Simulation summary

compound, space group, case, theory, remark, result, experiment
NbSn₃O₈, "R-3m, No. 166", at 2.5 GPa, DFT (LDA), "doubtful: the average over energy may be far from the value at the Fermi level itself, and can even change the other way", N(E) within ~0.4 eV of EF 0.223 states/eV per atom, -
In₂PSb, "P3m1, No. 156", -, DFT (LDA), doubtful, G_VRH 24.48 GPa; E_VRH 63.97 GPa; elastic constant C11 88.55 GPa; elastic constant C12 42.51 GPa; elastic constant C13 30.67 GPa; elastic constant C33 111.4 GPa, -
Sr₃MnO₅, "I4/mcm, No. 140", -, DFT-r2SCAN, -, magnetization M 0.00 μB/atom, -
Cu2BiSb, P-6m2, -3% biaxial strain in the (0001) plane, revPBE, -, calculated E_gap 0.00 eV, -
ZnSiSe₃, -, ultrathin sheet, DFT-PBEsol, -, E_f -0.29 eV per atom, -
In₃GaSe₃S, "P3m1, No. 156", -0.8% biaxial strain in the (0001) plane, PET-OMAD-S+D3(BJ) (machine-learned potential), without LO-TO splitting, highest phonon wavenumber at q = 0 (without LO–TO splitting) 290 cm-1, -
AuGaAl, "F-43m, No. 216", -, DFT-PBE, -, atomic volume 18.9 Å³ per atom, -
PdAuSn₈, "C222, No. 21", -, revPBE, -, N(E) within ~0.2 eV of EF 0.428 states/eV per atom, -
Sr₂TiNbO₆, "P4/mmm, No. 123", -, AM05, -, N(E) within ~0.2 eV of EF 0.201 states/eV per atom, -
CoCu, "P-6m2, No. 187", -, DFT (LDA), -, magnetization M 0.78 μB/atom, -
SnGe9, Imm2, -1% biaxial strain in the (100) plane, DFT-r2SCAN, -, strain energy per atom 2.664 meV/atom; mean in-plane normal stress in the tension-positive convention -1.617 GPa, -
TaNbO₅, "Pm, No. 6", -, DFT-PBEsol, doubtful, CBM effective mass 0.56 mₑ, -
K3CuCr2O8, P-3m1, on the lattice of K3NaCr2O8, DFT-HSE06, -, calculated E_gap 2.36 eV, -
W₂TiMoSe₈, "Pmm2, No. 25", -, rev-vdW-DF2, -, N(E) within ~0.4 eV of EF 0.321 states/eV per atom, -
B1 lead sulphide, -, at 1.5 GPa, rSCAN, without LO-TO splitting, highest phonon wavenumber at q = 0 (without LO–TO splitting) 84 cm-1, PbS (Fm-3m) at ambient pressure: highest zone-centre phonon = 65 cm⁻¹ (at 300 K)
Al₂PAs, "P-4m2, No. 115", -, optB86b-vdW, -, atomic volume 21.9 Å³ per atom, -